Computed values

Mg3Ca (Fm-3m) by GGA-PBEsol (remark: doubtful: the k-mesh, or the interpolation on it, may be too coarse) => DOS near EF (about ±0.2 eV) 0.594 states/eV per atom, mean Fermi velocity ⟨vF⟩ 6.227 10⁵ m/s
O3-nickel(IV) oxide by r²SCAN+D3(BJ) => softest optical mode frequency at q = 0 (negative if unstable) 531.6 cm^-1
NbPtCuAl (F-43m) by MACE-MPA-0 (machine-learned potential) => volume per atom 15 Å³/atom
NaSnN (P63mc) by PET-MAD-S 1.6+D3(BJ) (machine-learned potential) => formation energy per atom -0.2 eV/atom
SrPbSSe (P4/mmm) by r²SCAN => volume per atom 29 Å³/atom
Li2InBS4 (I-4) by HSE12s+SOC => calculated smallest valence-to-conduction band gap at the same k-point 4.153 eV
CrRh4 (I4/m), +1% uniaxial strain along [100], other dimensions held by GGA-PBEsol (remark: without LO-TO splitting) => highest optical phonon frequency at Γ 228 cm^-1
MgSc2ZrN4 (I-42m) by HSE (remark: doubtful) => mh* (harmonic average over directions) 1.810 m₀
ordered Mg2In0.5Ga0.5NbN4 (Pm) by GGA-PBEsol (remark: without LO-TO splitting) => highest optical phonon frequency at Γ 803 cm^-1
In4HgSeTe2 (P2/m), at 4 GPa by HSE => calculated Eg 0.0 eV
TiIr5P (P4/mmm) by PET-OMat-S (machine-learned potential) => bulk modulus 266 GPa
ordered Sc0.25In0.5Al0.25N (R-3m), +1.2% biaxial strain in the (0001) plane by PET-OMat-S (machine-learned potential) => E(ε) − E(0) 4.221 meV/atom, mean in-plane stress σ∥ (positive = tensile) 4.809 GPa
Mg3Ga2O6 (R3m), -1.6% biaxial strain in the (0001) plane by GW (G0W0 from HSE06) => calculated smallest valence-to-conduction band gap at the same k-point 5.447 eV
Sr2ZnNBi (P21/m) by GGA-PBEsol => softest optical mode frequency at q = 0 (negative if unstable) 46.67 cm^-1, κl,avg (300 K) 1.710 W/m-K, average κL at 300 K (isotopically pure) 1.717 W/m-K
GeSb2Se2Te2 (R-3m), +1% biaxial strain in the (10-10) plane by LDA => DOS near EF (about ±0.2 eV) 0.128 states/eV per atom, E(ε) − E(0) 1.629 meV/atom, mean in-plane stress σ∥ (positive = tensile) 0.955 GPa
SrPbHf2O6 (Imm2), -2% uniaxial strain along [001] by r²SCAN => E(ε) − E(0) 4.060 meV/atom, uniaxial stress σ (positive in tension) -4.720 GPa
Cs2Rb2OBr2 (I4/mmm) by GGA-PBEsol (remark: doubtful) => mean clamped-ion dielectric constant 2.907, zero-frequency electronic refractive index (directional average) 1.705
C (Fd-3m), -1.2% uniaxial strain along [111] by rev-vdW-DF2 => calculated smallest valence-to-conduction band gap at the same k-point 5.591 eV; vs experiment: unstrained C (diamond, Fd-3m): smallest direct gap = 7.4 eV (single crystal, 300 K, type IIa, optical)
NbAl5 (P6322) by r²SCAN => intrinsic resistivity at 300 K 61 uOhm cm
BaIrSiO6 (P312), -2% uniaxial strain along [11-20] by GGA-PBEsol => magnetization M 0.1 μB per atom
MgZn2S3 (I-4m2), +2.25% shear strain between [001] and [110] by r²SCAN0 => calculated smallest valence-to-conduction band gap at the same k-point 4.602 eV
zinc-blende SiGe (F-43m), +3.6% shear strain between [001] and [110] by PET-MAD-S 1.6 (machine-learned potential) (remark: without LO-TO splitting) => highest optical phonon frequency at Γ 418 cm^-1; vs experiment: Si0.5Ge0.5 (diamond-type random alloy, Fd-3m): highest zone-centre phonon = 490 cm⁻¹ (film, 300 K, Raman scattering)
A15 Ta3Au (Pm-3n), +1% biaxial strain in the (001) plane by r²SCAN (remark: without LO-TO splitting) => highest optical phonon frequency at Γ 224 cm^-1
BeSnPAs (Cc) by LAK => volume per atom 22 Å³/atom